* (101) tetragonal bismuth oxyselenide surface in I4/mmm, 7.5-Å-thick slab: HSE06@PBE calculated smallest direct gap 2.619 eV
* potassium bismuth disulfide, (11$\bar{2}$0) slab, approx. thickness 10 Å, Ag instead of the outermost K: LDA calculated smallest direct gap 0.780 eV
* YVO4 in I41/amd, (110) surface, 7.5 Å film: RPBE calculated smallest direct gap 2.782 eV [experimental value: bulk YVO4 (I41/amd): band gap 3.78 eV (optical absorption)]
* (11$\bar{2}$0) trigonal ordered Mg$_{0.5}$Cd$_{0.5}$S surface in P3m1, 6.2-Å-thick slab: revPBE+D3 calculated smallest direct gap 2.641 eV
* SnGeTe2 in Cm, (010) surface, 12.9 Å film: PBE calculated smallest direct gap 0.780 eV
* InGa2N3 in Cm, (010) surface, 10.0 Å film: PBE+D3(BJ) calculated smallest direct gap 0.955 eV
* (100) orthorhombic ordered PbS$_{0.2}$Se$_{0.8}$ surface in Immm, 8.7-Å-thick slab: HSE06 calculated smallest direct gap 1.764 eV
* rhombohedral ScAsSe$_2$Te in R3m, freestanding sheet, 3 layers thick: PBE+D3(BJ) (remark: doubtful: the gap is so narrow that the bands may be crossed or inverted) calculated smallest direct gap 0.022 eV
* (11$\bar{2}$0) trigonal Sn$_2$GeSeTe$_2$ surface in P3m1, 8.5-Å-thick slab: HSE06@PBE calculated smallest direct gap 1.279 eV
* (001) rocksalt lead monosulfide surface in Fm$\bar{3}$m, 14.6-Å-thick slab: HSE06 calculated smallest direct gap 1.131 eV [experimental value: bulk PbS (rocksalt, Fm-3m): smallest direct gap 0.41 eV (300 K, direct)]
* ZrSiO4 in F-43m, (110) surface, 5.8 Å film: PBE calculated smallest direct gap 1.094 eV
* YPb2TaO6 in Amm2, (010) surface, 12.4 Å film: r²SCAN calculated smallest direct gap 3.283 eV
* (001) tetragonal plumbous fluoride surface in P4$_1$2$_1$2, 12.1-Å-thick slab: LDA calculated smallest direct gap 4.263 eV [experimental value: bulk PbF2 (Fm-3m): band gap 5.84 eV (298 K, reflectance)]
* (11$\bar{2}$0) rhombohedral HfSiC$_2$ surface in R3m, 8.3-Å-thick slab: HSE06@PBE calculated smallest direct gap 1.583 eV
* (10$\bar{1}$0) hexagonal ordered Ge$_{0.75}$Si$_{0.25}$ surface in P6$_3$mc, 6.9 Å slab, dangling bonds saturated with H: LDA calculated smallest direct gap 1.133 eV
* Si2AsP in Cm, sheet, 2 layers: HSE06@PBE calculated smallest direct gap 1.767 eV
* orthorhombic PbSnS$_2$ in Amm2: PBEsol (remark: doubtful) calculated smallest direct gap 1.004 eV
* (100) tetragonal In$_2$GaN$_3$ surface in I$\bar{4}$m2, 5.2-Å-thick slab: SCAN calculated smallest direct gap 0.751 eV
* (10$\bar{1}$0) wurtzite gallium monophosphide surface, 6.7-Å-thick slab: PBE+D3(BJ) calculated smallest direct gap 1.734 eV [experimental value: GaP (P63mc): band gap 2.19 eV (nanostructure, film, 10 K, photoluminescence excitation)]
* (100) orthorhombic Al$_3$N$_2$P surface in Imm2, 5.0-Å-thick slab: PBE calculated smallest direct gap 1.406 eV
* (11$\bar{2}$0) rhombohedral potassium yttrium tetrafluoride surface in R$\bar{3}$m, 10.1-Å-thick slab: PBE calculated smallest direct gap 6.332 eV
* (11$\bar{2}$0) trigonal ordered Ga$_{0.5}$Al$_{0.5}$N surface in P3m1, 4.7-Å-thick slab: HSE06@PBE calculated smallest direct gap 2.841 eV
* (11$\bar{2}$0) trigonal ordered Ga$_{0.5}$Al$_{0.5}$As$_{0.5}$Sb$_{0.5}$ surface in P3m1, 8.4-Å-thick slab: HSE06 calculated smallest direct gap 1.908 eV
* caesium iodide, (001) slab, approx. thickness 8 Å, K instead of the outermost Cs: HSE03 calculated smallest direct gap 4.495 eV
* ZrMoS4 in Pmma, sheet, 1 layer: r2SCAN+rVV10 (remark: doubtful: the gap is so narrow that the bands may be crossed or inverted) calculated smallest direct gap 0.220 eV
* Janus SnSSe in P3m1, sheet, 1 layer: r2SCAN+rVV10 calculated smallest direct gap 1.738 eV
* BiSeI in Pnma: HSEsol calculated smallest direct gap 2.207 eV [experimental value: BiSeI (Pnma): smallest direct gap 1.39 eV (film, room-temperature photoluminescence peak)]
* (100) tetragonal Ga$_2$AlAs$_3$ surface in I$\bar{4}$m2, 8.1-Å-thick slab: HSEsol calculated smallest direct gap 2.035 eV
* monoclinic HfPtS$_4$ in P2/m, freestanding sheet, 2 layers thick: LDA (remark: doubtful: the cells may differ in a second way, such as a distortion that only some of them made, so their differences needn't come from the stated change) calculated smallest direct gap 1.094 eV
* NaCl-type thallium monobromide: PBEsol calculated smallest direct gap 1.839 eV [experimental value: TlBr (Pm-3m): smallest direct gap 3.05 eV (optical)]
* (110) tetragonal SrCaPBr surface in P4/mmm, 6.1-Å-thick slab: HSE06 calculated smallest direct gap 1.734 eV
* (010) orthorhombic ordered Zr$_{0.5}$Hf$_{0.5}$O$_2$ surface in Pmmn, 7.1-Å-thick slab: PBE calculated smallest direct gap 3.609 eV